Calculated properties

Task: estimate the HSE06 hybrid DFT result for tetragonal Ca2BeCrN4 (space group I-4, #82).
Answer: calculated lowest direct bandgap 2.80 eV

Q: What does HSE06 hybrid DFT give for trigonal RbScCr2O8 (space group P-3m1, #164)?
A: The calculated lowest direct bandgap is 3.70 eV.

Q: What does HSE06 hybrid DFT give for tetragonal CuBS2 (space group I-42d, #122)?
A: The calculated lowest direct bandgap is 2.75 eV, the density ρ is 4.06 g/cm3 and the energy relative to competing phases is -54 meV atom⁻¹.
Experimentally, it has an optical gap of 3.61 eV (at an unstated temperature, by diffuse reflectance, on a powder).

Q: What does HSE06 hybrid DFT give for rhombohedral CuFe3O6 (space group R-3, #148)?
A: The calculated lowest direct bandgap is 1.89 eV.

Task: estimate the r2SCAN meta-GGA result for rhombohedral NaRuF6 (space group R-3, #148).
Answer: calculated lowest direct bandgap 2.17 eV

Task: estimate the HSE06 hybrid DFT result for triclinic Cr3O8 (space group P-1, #2).
Answer: calculated lowest direct bandgap 2.31 eV and density ρ 2.73 g/cm3

Task: estimate the HSE06 hybrid DFT result for KNa2Zn3Sb3 (space group P-6m2).
Answer: calculated lowest direct bandgap 1.44 eV

Task: estimate the r2SCAN0 result for orthorhombic Li2CO3 (lithium carbonate) (space group Cmc21, #36).
Answer: calculated lowest direct bandgap 8.81 eV, density ρ 2.22 g/cm3 and energy relative to competing phases 26 meV atom⁻¹
Measurements on Li2CO3 (C2/c) find an optical gap of 7.5 eV (roughly, between 7.1 and 7.6 eV by the onset's assumed shape, at 295 K, by reflection electron energy loss spectroscopy) and a density of 2.111 g/cm³ (298 K).

Task: estimate the GGA-PBE result for rhombohedral LiMg2IO6 (space group R3, #146).
Answer: calculated lowest direct bandgap 2.76 eV

Q: What does r2SCAN+rVV10 give for cubic CsPdCl3 (space group Pm-3m, #221)?
A: The calculated lowest direct bandgap is 0.97 eV.

Q: What does r2SCAN meta-GGA give for RbMn2As2H (space group I4mm)?
A: The calculated lowest direct bandgap is 0.63 eV.

Task: estimate the GGA-PBE result for monoclinic CaGd3SbO4 (space group Cm, #8).
Answer: calculated lowest direct bandgap 0.41 eV